With r²SCAN, we obtain for the (001) face of tetragonal AgCs2F4 (film thickness 7.4 Å) (remark: doubtful: it includes the strain energy of another functional's geometry) a specific surface energy of 0.12 J/m². Calculations on the (001) face of BTi (#62) (film thickness 9.1 Å) with PBE (remark: doubtful: it includes the strain energy of another functional's geometry) yield a specific surface energy of 3.10 J/m². With PBEsol, we obtain for the (110) face of chalcopyrite As2BeSn (#122) (film thickness 4.0 Å) a VBM depth below vacuum of 5.12 eV. With PBE, we obtain for a neutral Ge vacancy (site 3 of 5) in SnSi4Ge5 (Cm) (30-atom cell, from the pure elements) an energy of formation of 1.94 eV. Calculations on BaSrZr2O6 (Amm2) with rigid-ion Morse (force field) (remark: doubtful) yield a Debye temperature Θ_D from the average sound velocity of 555.5 K. Calculations on NV (#194) with r²SCAN yield a DOS near E_F (about ±0.2 eV) of 0.487 states/eV per atom and a Fermi-surface average of v_F of 2.673 10⁵ m/s. With PBE+D3(BJ), we obtain for a 2D form of HfS2Se2Sn (#10) (2 layers thick) a mean nearest-neighbour distance of 2.599 Å, a z_max − z_min of the atomic positions of 9.330 Å and an average layer-to-layer distance of 6.042 Å. Calculations on B2 ClCs with PBE yield a G_H of 7.84 GPa, a Young's modulus E in the Hill approximation of 19.91 GPa, a c11 of 33.51 GPa, a c12 of 4.92 GPa, a c44 of 5.12 GPa and a Poisson's ratio (Voigt–Reuss–Hill average) of 0.270. As measured, ClCs (Pm-3m) has a shear modulus of 10 GPa (cubic, 293 K, polycrystal average from single-crystal data), a Young's modulus of 25 GPa (cubic, 293 K, polycrystal average from single-crystal data), a C11 of 36.4 GPa (single crystal, 293 K, ultrasonic), a C12 of 8.82 GPa (ClCs type, single crystal, 298 K), a C44 of 8 GPa (ClCs type, 298 K) and a Poisson's ratio of 0.264 (isotropic value compiled from measured elastic data). Calculations on a 2D form of ordered SnS0.25Se1.75 with HSE06 yield a calculated largest spacing between adjacent energy levels near the Fermi level of 1.471 eV and a calculated ε(lowest unoccupied) − ε(highest occupied) of 1.471 eV. Calculations on the (001) face of FeSi-type OsSi (film thickness 7.1 Å) with HSEsol (remark: doubtful: the step to a band edge, which was taken from another method's bands, may not hold here) yield a calculated E_g^dir of 0.470 eV. As measured, bulk OsSi (cubic FeSi type, P213) has a band gap of 0.34 eV (300 K). With WC, we obtain for a neutral O vacancy (next to 1 O, 2 Si and 1 Sn) in SnSi3O8 (Cmmm) (24-atom cell) a calculated largest spacing between adjacent energy levels near the Fermi level of 2.881 eV and a calculated ε(lowest unoccupied) − ε(highest occupied) of 2.881 eV. Calculations on a 2D form of Pt3S5Se with PW91 (remark: doubtful) yield an electron affinity (EA) of 4.77 eV.